First-principles data

formula, symmetry, case, theory, remark, result, observed
Cs8Cr3TeO16, Pm, -, r2SCAN+U, -, average volume per atom 22 Å3/atom, -
Na2CeO3 (sodium cerium oxide), C2/m, neutral Vac_Ce defect, r2SCAN, -, change in total supercell magnetisation on introducing a vacancy 2 μB, -
Ta-Ag-Al compound TaAg2Al5, Pmma, -, r2SCAN, -, average volume per atom 16 Å3/atom, -
CaNi4B (calcium nickel boride), P6/mmm, "(10-11) surface plane, no spin", r2SCAN, -, E_surf 1.9 J/m2, -
BeB4ON4, R3m, -, HSEsol, -, magnetic moment 0.0 μB/atom, -
Y2Mn2O7 (yttrium manganese oxide), Fd-3m, -, r2SCAN, -, maximum on-site magnetic moment 2.58 μB; spontaneous magnetization 0.58 T; magnetic energy difference ΔE = E_other − E_FM (lowest-energy other order) 1 meV per magnetic atom, "saturation moment per atom = 0.4818 μB (powder, 5 K, magnetization versus field)"
KBaCa3Co8GaGe7, I4mm, -, r2SCAN+rVV10, the magnetic order is undecided, magnetic moment 0.0 μB/atom, -
Ca2HfZrN4, P2/m, -, r2SCAN, -, formation energy per atom -1.8 eV per atom, -
Y2Os3Si5, Pnnm, "neutral Y vacancy, Y-rich", r2SCAN, -, formation energy 4.2 eV, -
ZrTa2S7, P21/m, -, r2SCAN+rVV10, -, incompressibility 46 GPa, -
pyrochlore Y2Hf2O7, Fd-3m, -, G0W0@r2SCAN, -, "minimum direct G0W0 band gap (r2SCAN starting point) 5.40 eV; ΔE_g (direct minus fundamental, G0W0 from r²SCAN) 0.00 eV", -
Li4FeCoN2 (lithium iron cobalt nitride), P-3m1, -, r2SCAN, -, incompressibility 74 GPa, -
LiHoS2 (lithium holmium sulfide), R-3m, (10-17) surface plane, r2SCAN, -, E_surf 0.5 J/m2, -
MgScZrN3, P3112, -, r2SCAN, -, G 151 GPa; Young's modulus 362 GPa, -
TiSnTe (titanium tin telluride), P4/nmm, -, r2SCAN, -, G 52 GPa; Young's modulus 130 GPa, -
CoP (cobalt phosphide), P21/c, "(100) surface plane, slab: large", r2SCAN, -, r²SCAN ΔE_ads(H) -0.18 eV; r²SCAN ΔE_ads(S) -0.28 eV; r2SCAN adsorption energy of H relative to that of S 0.10 eV, -
Ti6Au3Tl, P-6m2, -, r2SCAN+rVV10, -, ρ 10.06 g cm⁻³; signed distance to the hull of all other phases (positive above) 349 meV per atom; atomization energy per atom 4.33 eV per atom; density of states at the Fermi energy 0.59 per eV per atom, -
WC-type ZrSe, P-6m2, -, r2SCAN, -, formation energy per atom -1.6 eV per atom, -
Dy3ThRu3, R3m, neutral Dy vacancy, r2SCAN, 4f moments left out, change in total supercell magnetisation on introducing a vacancy 0.00 μB, -
In5Al3(BO3)8, R-3, neutral O vacancy, r2SCAN, -, change in total supercell magnetisation on introducing a vacancy 0.00 μB, -
double perovskite Ba2ScTaO6, Fm-3m, -, r2SCAN, -, formation energy per atom -3.5 eV per atom, -
Li2BaSrSb2, P-3m1, -, r2SCANh, -, calculated smallest valence-to-conduction band separation at the same k-point 1.77 eV; calculated band gap in the presence of spin-orbit coupling 1.26 eV; ρ 4.45 g cm⁻³; signed distance to the hull of all other phases (positive above) 2 meV per atom, -
Pt-Al compound Pt8Al, Cmmm, -, r2SCAN, -, average volume per atom 15 Å3/atom, -
Zr20Co6As21, P-3m1, -, r2SCAN, the magnetic order is undecided, magnetic moment 0.0 μB/atom, -
MgMnO2, R-3m, -, r2SCAN+U, -, O₂ evolution overvoltage 0.76 V; reaction free energy of the OH* → O* step 1.41 eV; OH adsorption free energy 0.73 eV; absolute deviation of the OH* → O* reaction free energy from 1.6 eV 0.19 eV, -
Ni-Ru-Cu compound Ni9RuCu2, P-3m1, (20-21) surface plane, r2SCAN, -, E_surf 2.1 J/m2, -
galaxite (MnAl2O4), -, -, r2SCAN+U, -, formation energy per atom -3.0 eV per atom, formation enthalpy = -2104.6 kJ/mol (298 K)
CdP2O6N2H6, P-3, -, r2SCAN+D4, -, G 17 GPa; Young's modulus 46 GPa, -
NdCu3Ni4O12, Im-3, -, r2SCAN, -, ρ 6.79 g cm⁻³; signed distance to the hull of all other phases (positive above) -23 meV per atom; density of states at the Fermi energy 0.17 per eV per atom, -
MoSiN3H, R3m, -, r2SCAN+D4, -, G 61 GPa; Young's modulus 158 GPa, -
RaAgBiTe3 (radium silver bismuth telluride), Cmcm, -, r2SCANh, -, formation energy per atom -0.9 eV per atom, -
Rb2CuAsSe4, I-4, (100) surface, r2SCAN, -, VBM depth below vacuum 5.1 eV, -